Computed values

Task: estimate the MS-B86bl result for ordered GaAs0.8Sb0.2 (Imm2, No. 44) (remark: doubtful: the gap is so narrow that the bands may be crossed or inverted).
Answer: theoretical band gap 0.08 eV

Q: What does DFT-HSE06 give for thallium indium telluride (I-4m2, No. 119)?
A: The theoretical band gap is 0.98 eV.
Measurements on TlInTe2 (I4/mcm) find a band gap of 0.86 eV (indirect).

Task: estimate the DFT-HSE06 result for Bi3Co4Mn3Ru2 (Imm2, No. 44).
Answer: theoretical band gap 0.00 eV

Task: estimate the DFT-HSE06 result for Cu2GeTe3 (Cm).
Answer: theoretical band gap 0.00 eV

Task: estimate the HSEsol result for Ga2BN2P (Imm2) (+1% uniaxial strain along [001]).
Answer: theoretical band gap 2.03 eV

Task: estimate the DFT-HSE06 result for Ga4Al3P3Sb4 (R3m) (+6.75% shear strain between [0001] and [1-100]).
Answer: theoretical band gap 0.18 eV

Task: estimate the OFR2 result for ordered Sn0.6Ge0.1Si0.3 (R3m, No. 160).
Answer: theoretical band gap 0.00 eV

Task: estimate the SCAN0 result for CdInPSe (R3m) (-4.5% uniaxial strain along [0001]).
Answer: theoretical band gap 1.93 eV

Q: What does DFT-HSE06 give for H4La4S2SeTe (C2/m, No. 12) (+1.5% biaxial strain parallel to (010), zero out-of-plane strain)?
A: The theoretical band gap is 2.80 eV.

Task: estimate the TM result for C4SiTaV2 (P3m1, No. 156) (+1% (10-10) biaxial strain).
Answer: theoretical band gap 0.00 eV

Task: estimate the AM05 result for Se3SiSn (R-3, No. 148).
Answer: theoretical band gap 0.37 eV

Q: What does DFT (LDA) give for scheelite-type calcium molybdenum oxide (I41/a, No. 88) (-2% (001) biaxial strain)?
A: The theoretical band gap is 3.15 eV.
In experiments on unstrained CaMoO4 (I41/a), the band gap is 3.87 eV (powder, optical band gap).